Calculated properties

GGA-PBE run on zinc blende AlP in F-43m finished: average volume per atom = 21 Å³/atom
GGA-PBEsol run on TiNbMo2 in P2/m finished: average volume per atom = 16 Å³/atom
GGA-PBEsol run on LiC in Immm finished: average volume per atom = 11 Å³/atom; vs expt.: volume 11.99 Å³/atom (diffraction)
GGA-PBEsol run on Ta3Sb in Pm-3n finished: average volume per atom = 18 Å³/atom; vs expt.: volume 18.24 Å³/atom (diffraction)
PET-OMat-S (machine-learned potential) run on MoGeSi in P4/nmm finished: average volume per atom = 14 Å³/atom
rigid-ion Morse (force field) run on B1 MgO, -1.6% uniaxial strain along [001] finished: average volume per atom = 9 Å³/atom; vs expt.: unstrained MgO (Fm-3m): volume 9.34 Å³/atom (diffraction)
GGA-PBEsol run on GaAl2PAs2 in P3m1 finished: average volume per atom = 22 Å³/atom
PET-OMAD-S (machine-learned potential) run on face-centered cubic Pt, at 2.5 GPa finished: average volume per atom = 15 Å³/atom; vs expt.: Pt (Fm-3m) at ambient pressure: volume 15.08 Å³/atom (diffraction)